First-principles data

V in #229 by r2SCAN -> atomic volume 13.5 Å³ per atom [experiment: volume 13.86 Å³/atom (diffraction)]
Zn4TeSSe2 in #156, SL with (m, n) = (2, 2) by PET-MAD-S 1.6 (machine-learned potential) -> atomic volume 23.3 Å³ per atom
TaVNb2N4 in Pmm2, 2 + 2 superlattice by AM05 -> D(E) averaged from about 0.4 eV below to about 0.4 eV above E_F 0.144 states/eV per atom
TiSnSi2Ge4 in #17, SL with (m, n) = (2, 2) by PBE -> D(E) averaged from about 0.4 eV below to about 0.4 eV above E_F 0.351 states/eV per atom
TiVCo4Sn2 in #129, SL with (m, n) = (2, 2) by PET-OMat-S (machine-learned potential) -> atomic volume 13.8 Å³ per atom
FePdNi2 in #25 by MACE-MPA-0 (machine-learned potential) -> E_form -0.06 eV/atom
Th2P2SeS in #11, SL with (m, n) = (2, 2) by MACE-MPA-0 (machine-learned potential) -> E_form -1.50 eV/atom
WMoSe2S2 in P3m1, 2 + 2 superlattice by SevenNet-0+D3(BJ) (machine-learned potential) -> atomic volume 18.8 Å³ per atom
LaTeF in #186 by r2SCAN -> E_form -2.87 eV/atom
NaLiTaNbO6 in R3, 1 + 1 superlattice by PBE -> atomic volume 11.7 Å³ per atom
MnCrRhCo in #129, SL with (m, n) = (1, 1) by LDA -> net magnetization 1.68 μB/atom
YTaSi2 in Pmc21 by MACE-MPA-0 (machine-learned potential) -> E_form -0.53 eV/atom
RbLaHfZrO6 in #38, SL with (m, n) = (2, 2) by SevenNet-0 (machine-learned potential) -> atomic volume 14.6 Å³ per atom
MnP-type PdSi in Pnma by PBEsol -> E_form -0.61 eV/atom [experiment: formation enthalpy -57.7 kJ/mol (298 K)]
Mo2W2SeTe7 in #6, SL with (m, n) = (1, 1) by PBE (remark: doubtful) -> electron band mass 0.55 m₀
Mg2RbAgF6 in #123, SL with (m, n) = (2, 2) by WC (remark: doubtful) -> directional harmonic mean hole mass ⟨1/m_h*⟩⁻¹ 3.252 m₀
HfZr in #187, SL with (m, n) = (1, 1) by PBE -> D(E) averaged from about 0.4 eV below to about 0.4 eV above E_F 1.008 states/eV per atom, directionally averaged bare plasma frequency 3.789 eV, ab-plane unscreened plasma frequency 3.853 eV, Drude plasma energy ħω_p along the c axis 3.656 eV, direction-averaged ρλ 15.31 10⁻¹⁶ Ω m², in-plane ρ_0 × λ (⊥ c) 16.01 10⁻¹⁶ Ω m²
TiVMo in #74 by PBEsol -> mass density 6.963 g cm⁻³, average nearest-neighbor distance 2.660 Å, lattice parameter a 4.981 Å, cell length b 5.224 Å, c-axis length 7.139 Å, V–neighbour distance averaged over the 16 closest atoms 3.015 Å
BaPbHfSnO6 in #123, SL with (m, n) = (2, 2) by HSE06@PBE -> theoretical electronic band gap 3.74 eV
WMoSe2Te2 in #156 by GLLB-SC -> theoretical electronic band gap 1.15 eV
Ti4AlGaC2 in P-3m1, 2 + 2 superlattice by PBEsol -> E_form -0.80 eV/atom
Al2SeS, free-standing 2D crystal, 2L, θ = 0°, Se-over-hollow registry by revPBE+D3(BJ) (remark: doubtful) -> electron affinity 4.06 eV
YbRbSSe in R3m by MACE-MPA-0 (machine-learned potential) -> E_form -1.30 eV/atom
PtSe2, sheet, two layers, turned 180°, Se over a deeper Se by r2SCAN+rVV10 (remark: doubtful) -> ionization potential 5.21 eV